Cu12 Ga3 Ge1 (Fmm2), biaxially strained by +0.5% in the (100) plane by GGA-PBEsol → volume 12.2 Å³ per atom
C1 Cr1 Hf1 N1 (Fdd2) by MACE-MPA-0 (machine-learned potential) → volume 10.4 Å³ per atom
SrSi2-type BaSi2, biaxially strained by +1.2% in the (001) plane by GGA-PBEsol → volume 25.2 Å³ per atom [experiment: unstrained BaSi2 (P-3m1): volume 25.20 Å³/atom (diffraction)]
C12H14N4O2 (P21/c), external pressure of 1.5 GPa by r²SCAN+D3(BJ) → volume 7.9 Å³ per atom [experiment: C12H14N4O2 (P21/c) at ambient pressure: volume 9.33 Å³/atom (288 K, diffraction)]
ordered Cd0.5Hg0.5Te (P4/mmm) by HSE → volume 28.0 Å³ per atom
C22H18N4O6S2 (P21/c), +1% uniaxial strain along [100] by MACE-MPA-0+D3(BJ) (machine-learned potential) → volume 10.6 Å³ per atom [experiment: unstrained C22H18N4O6S2 (P21/c): volume 9.99 Å³/atom (123 K, diffraction)]
Cr1 V8 (I4/mmm) by MACE-MPA-0 (machine-learned potential) → volume 13.0 Å³ per atom
C4H9NO4Te (Pc) by rVV10 → volume 10.4 Å³ per atom